Experiment gives FeGe2 (I4/mcm) an ordered moment of 1.2 μB (for Fe). Within r2SCAN, CuAl2-type iron digermanide is found to have an electronic density of states near the Fermi level (within about 0.4 eV) of 0.400 states/eV per atom, a spin polarization P close to the Fermi level of -5.74 % and a maximum local spin moment of 2.006 Bohr magnetons.
SrIrRhO6 in P312 was studied in r²SCAN-L, where its electronic density of states near the Fermi level (within about 0.4 eV) equals 0.621 states/eV per atom, its spin polarization P close to the Fermi level equals 14.59 %, its maximum local spin moment equals 0.823 Bohr magnetons and its ΔH_mix relative to SrIr₂O₆ (P3̄1m) and SrRh₂O₆ (P3̄1m) equals -22.03 meV atom⁻¹.
rock-salt InAs in Fm-3m was studied in HISS, where its electronic density of states near the Fermi level (within about 0.4 eV) equals 0.466 states/eV per atom.
Within PBEsol, Cu substituting for Au in PdAuAg6 in P-6m2 (1 in 6) is found to have an electronic density of states near the Fermi level (within about 0.4 eV) of 0.272 states/eV per atom.
Neutral antisite Pt on the Al sublattice (Pt_Al) (next to 6 Al, 2 Cu and 6 Ni) in PtNi₄CuAl₆ in No. 99 (simulation box of 24 atoms) was studied in r2SCAN, where its electronic density of states near the Fermi level (within about 0.4 eV) equals 0.395 states/eV per atom.
An As dopant on a P site (As_P) in ZrFe₄P₂ in No. 136 (substitution level 1/8) was studied in MGGAC, where its electronic density of states near the Fermi level (within about 0.4 eV) equals 0.611 states/eV per atom, its spin polarization P close to the Fermi level equals -32.06 %, its total spin magnetic moment of the cell equals 35.57 Bohr magnetons and its maximum local spin moment equals 2.353 Bohr magnetons.
Ca₄PdAg in No. 123 was studied in MVS, where its electronic density of states near the Fermi level (within about 0.4 eV) equals 0.545 states/eV per atom.
Ba₂AuCuAs₂ in No. 187 was studied in PBEsol, where its electronic density of states near the Fermi level (within about 0.4 eV) equals 0.184 states/eV per atom.
Within TM, Sc₂Mo₂Cr₇Co in No. 6 (two widely spaced dopants) is found to have an electronic density of states near the Fermi level (within about 0.4 eV) of 1.045 states/eV per atom.
Within PBEsol, Pt₉InSn₂ in No. 123 is found to have an electronic density of states near the Fermi level (within about 0.4 eV) of 0.447 states/eV per atom.
A neutral Al interstitial in LuAuAl in P31m (27-atom cell) was studied in HSE12s, where its electronic density of states near the Fermi level (within about 0.4 eV) equals 0.271 states/eV per atom.
Within rev-vdW-DF2, YPd₅Al₂ in No. 69 (remark: doubtful) is found to have an electronic density of states near the Fermi level (within about 0.4 eV) of 0.265 states/eV per atom.
Within HSE06, a neutral vacancy on the Te sublattice (V_Te) (site 5 of 6) in BiSb₂GaTe₆ in No. 8 (simulation box of 30 atoms) (remark: doubtful: the average over energy may be far from the value at the Fermi level itself, and can even change the other way) is found to have an electronic density of states near the Fermi level (within about 0.4 eV) of 0.141 states/eV per atom.
Zr₃Nb₅C₄N₄ in No. 1 was studied in PBEsol, where its electronic density of states near the Fermi level (within about 0.4 eV) equals 0.324 states/eV per atom.
Within r²SCAN-L, Ge₂Si₇C in No. 160 is found to have an electronic density of states near the Fermi level (within about 0.4 eV) of 0.057 states/eV per atom.
A P dopant on a C site (P_C) in ScB₂C in No. 51 (substitution level 1/8) was studied in r²SCAN+rVV10, where its electronic density of states near the Fermi level (within about 0.4 eV) equals 0.220 states/eV per atom.
Within optB86b-vdW, RuIr₇ in No. 225 is found to have an electronic density of states near the Fermi level (within about 0.4 eV) of 0.962 states/eV per atom.
Neutral antisite Mg on the Au sublattice (Mg_Au) in MgScAu₂ in No. 225 (simulation box of 64 atoms) was studied in r²SCAN+SOC, where its electronic density of states near the Fermi level (within about 0.4 eV) equals 0.484 states/eV per atom.
Sr₂NiGe₂ in No. 12 was studied in PBEsol, where its electronic density of states near the Fermi level (within about 0.4 eV) equals 0.617 states/eV per atom.
Within HLE17, neutral H in an interstitial position (Hᵢ) in Ti₆NbMoC₄ in No. 160 (simulation box of 24 atoms) is found to have an electronic density of states near the Fermi level (within about 0.4 eV) of 0.807 states/eV per atom.
Neutral antisite Co on the B sublattice (Co_B) in LaFeCoB₂ in No. 119 (simulation box of 25 atoms) was studied in r²SCAN+rVV10 (remark: doubtful: the average over energy may be far from the value at the Fermi level itself, and can even change the other way), where its electronic density of states near the Fermi level (within about 0.4 eV) equals 0.769 states/eV per atom.
Neutral antisite Al on the Cu sublattice (Al_Cu) in HfZrPd₂Cu₂Al₂ in No. 115 (simulation box of 32 atoms) was studied in HSEsol, where its electronic density of states near the Fermi level (within about 0.4 eV) equals 0.219 states/eV per atom.
Within r2SCAN, neutral antisite Pt on the Ga sublattice (Pt_Ga) in Mg₄Pt₂GaSi in No. 187 (simulation box of 32 atoms) (remark: doubtful) is found to have an electronic density of states near the Fermi level (within about 0.4 eV) of 0.265 states/eV per atom.
A N dopant on a C site (N_C) in Y₂MnAuC in No. 123 (substitution level 1/6) was studied in SOGGA, where its electronic density of states near the Fermi level (within about 0.4 eV) equals 0.656 states/eV per atom, its total spin magnetic moment of the cell equals 0.001 Bohr magnetons and its maximum local spin moment equals 2.923 Bohr magnetons.